{"formula": "orthorhombic LiClO4 (lithium perchlorate)", "sg": "Pnma", "expt.": "formation enthalpy -380.3 kJ/mol (powder, 298.15 K, solution calorimetry)", "xc": "RPBE", "E_form [eV per atom]": -0.41}
{"formula": "rhombohedral germanium(II) telluride", "expt.": "GeTe (Fm-3m): volume 26.81 Å³/atom (diffraction)", "xc": "PBE+D3", "remark": "D3 may have made this false", "volume per atom [Å3/atom]": 28.4}
{"formula": "cubic YbB6 (ytterbium hexaboride)", "sg": "Pm-3m", "expt.": "Debye temperature 450 K (diffraction, x-ray)", "xc": "PBE0", "Debye temp. [K]": 631}
{"formula": "monoclinic Li2WO3(TeO3)", "sg": "P21/c", "xc": "rev-vdW-DF2", "E_form [eV per atom]": -2.00}
{"formula": "hcp elemental magnesium", "xc": "OFR2", "remark": "the same as without the splitting, since it has no polar mode", "highest zone-center phonon frequency with LO-TO splitting [1/cm]": 262}
{"formula": "spinel cobalt(II) chromite", "xc": "r2SCAN meta-GGA", "atomization energy per atom [eV per atom]": 5.42}
{"formula": "orthorhombic Pd2Ga", "sg": "Pnma", "expt.": "formation enthalpy -193.2 kJ/mol (powder, direct synthesis calorimetry)", "xc": "r²SCAN+rVV10", "E_form [eV per atom]": -0.66}
{"formula": "tetragonal dimanganese antimonide", "sg": "P4/nmm", "expt.": "saturation moment per atom 0.627 μB (tetragonal)", "xc": "r2SCAN meta-GGA", "net magnetic moment μ [Bohr magnetons per atom]": 0.29}
{"formula": "cubic rubidium tetrahydridoborate", "sg": "F-43m", "expt.": "RbBH4 (Fm-3m): bulk modulus 14.5 GPa", "xc": "MS2", "bulk modulus B [GPa]": 14}
{"formula": "Sr-åkermanite (distrontium magnesium disilicate)", "expt.": "volume 13.81 Å³/atom (293 K, diffraction)", "xc": "MS2", "volume per atom [Å3/atom]": 13.8}
{"formula": "triclinic WOF4 (tungsten(VI) oxytetrafluoride)", "sg": "P-1", "xc": "HSEsol", "remark": "it relaxed far from the starting structure", "theoretical bandgap energy [eV]": 6.55}
{"formula": "chalcopyrite lithium gallium ditelluride", "expt.": "band gap 2.31 eV (chalcopyrite)", "xc": "vdW-DF3-opt2", "theoretical smallest valence-to-conduction band separation at the same k-point [eV]": 1.59}